Formula  Space group  Case  Functional  Remark  Result  expt.
titanium cobalt germanide TiCoGe  P31m  -  SCAN  -  density of states within about 0.4 eV of the Fermi energy 0.632 states/eV per atom; spin polarization around the Fermi energy -4.36 %; maximum site-projected spin moment 0.967 μB  -
cobalt nickel silicide CoNi3Si4  -  slab model of the (100) surface, ~8 Å thick, indexed on the ordered crystal's axes, outermost Si replaced by Sn  PBE  -  E_vac − E_F 4.60 eV  -
high-temperature tetragonal niobium oxide phosphate  -  -  PBEsol  -  a 6.445 Å; unit-cell parameter c 4.060 Å  -
calcium monosilicide (CaSi)  -  slab model of the (001) surface, approximately 10 Å thick  PBE  doubtful  density of states within about 0.2 eV of the Fermi energy 0.252 states/eV per atom  -
Zr2Se3S  Cm  sheet, 1 layer  LDA  -  electron affinity χ 5.46 eV  -
beta-gold monoselenide  -  (010)-oriented surface, t_film = 7.5 Å  PBEsol  -  E_vac − E_F 5.16 eV  -
SnPbSSe  -  atomically thin sheet  LDA  -  IP 4.49 eV  -
niobium tungsten oxide NbWO4  F222  -  LDA  -  cell volume per atom 10.9 Å3/atom  -
Bi3SbSeTe5  P1  mercury at the antimony position, substituted fraction x = 1/4  rVV10  -  substitutional energy 0.70 eV  -
orthorhombic platinum monosilicide  -  (100)-oriented surface, t_film = 8.5 Å  PBE  -  surface energy per unit area 1.46 J m-2  -
Pd-Ag compound PdAg2  Immm  -  PET-MAD-S 1.6 (machine-learned potential)  -  formation energy -0.05 eV/atom  -
Au-In-Sn compound AuInSn2  P4mm  -  PBEsol  -  density of states within about 0.4 eV of the Fermi energy 0.455 states/eV per atom  -
Nb2VCN2  I4/mmm  neutral niobium-on-vanadium antisite, 30-atom supercell, elemental reference states  r2SCAN  -  E_f -0.07 eV  -
Rb2ClBr  P4/mmm  (110) surface, 11.6 Å film  PW91  -  calculated energy gap 3.79 eV  -
HfTiO4  P-421m  -  PBE  doubtful: it includes the strain energy of another functional's geometry  formation energy -3.28 eV/atom  HfTiO4 (orthorhombic alpha-PbO2 type, disordered, Pbcn): formation enthalpy -2034 kJ/mol (powder, 298 K, oxide-melt solution calorimetry with tabulated oxide enthalpies)
hafnium tantalum niobium carbide HfTaNb2C4  P4mm  neutral hafnium-on-tantalum antisite, 32-atom supercell, elemental reference states  r2SCAN  -  E_f -0.94 eV  -